We ran DFT-HSE06 on TaNbGe (Fmmm) (remark: without LO-TO splitting) and found that its ω_max(Γ) is 309 cm⁻¹.
When YZrPb (P4/nmm) is calculated with DFT-HSE06 (remark: without LO-TO splitting), the ω_max(Γ) is 218 cm⁻¹.
We ran DFT-HSE06 on CaAl2Se4 (I-4) (remark: without LO-TO splitting) and found that its ω_max(Γ) is 395 cm⁻¹.
We ran DFT-PBEsol on Sc2O3 (Pbcn) (remark: without LO-TO splitting) and found that its ω_max(Γ) is 633 cm⁻¹. Measurements on Sc2O3 (Ia-3) find a highest zone-centre phonon of 669 cm⁻¹ (powder, Raman).
We ran r2SCAN+D3(BJ) on dehydroxylated pyrophyllite (Al2Si4O11) (P-1) (remark: without LO-TO splitting) and found that its ω_max(Γ) is 1141 cm⁻¹.
We ran DFT-r2SCAN on Pd2AuIn (P4/mmm) (remark: without LO-TO splitting) and found that its ω_max(Γ) is 178 cm⁻¹.
When AuGeTe4 (C2/m) (+2.4% (010) biaxial strain, out-of-plane dimension fixed) is calculated with MACE-MPA-0 (machine-learned potential) (remark: without LO-TO splitting), the ω_max(Γ) is 161 cm⁻¹.
When δ-AuSn (+2% uniaxial strain parallel to [1-100]) is calculated with HISS (remark: doubtful: the k-mesh, or the interpolation on it, may be too coarse; without LO-TO splitting), the ω_max(Γ) is 159 cm⁻¹.
When Ti4PdHg (P4/mmm) is calculated with SevenNet-l3i5 (machine-learned potential) (remark: without LO-TO splitting), the ω_max(Γ) is 282 cm⁻¹.
We ran DFT-r2SCAN on Cs2SnF6 (P-3m1) (remark: doubtful: two programs disagree under PBEsol; without LO-TO splitting) and found that its ω_max(Γ) is 556 cm⁻¹.
When TiNi2Si2 (I4/mmm) (at a pressure of 10 GPa) is calculated with DFT-r2SCAN (remark: without LO-TO splitting), the ω_max(Γ) is 602 cm⁻¹.
We ran DFT-PBEsol on delafossite CuAlO2 (R-3m) (ε_biax = +1% in the (10-10) plane) (remark: without LO-TO splitting) and found that its ω_max(Γ) is 734 cm⁻¹. Experiment gives unstrained CuAlO2 (delafossite 3R, R-3m) a highest zone-centre phonon of 773 cm⁻¹ (powder, 300 K, Raman spectroscopy).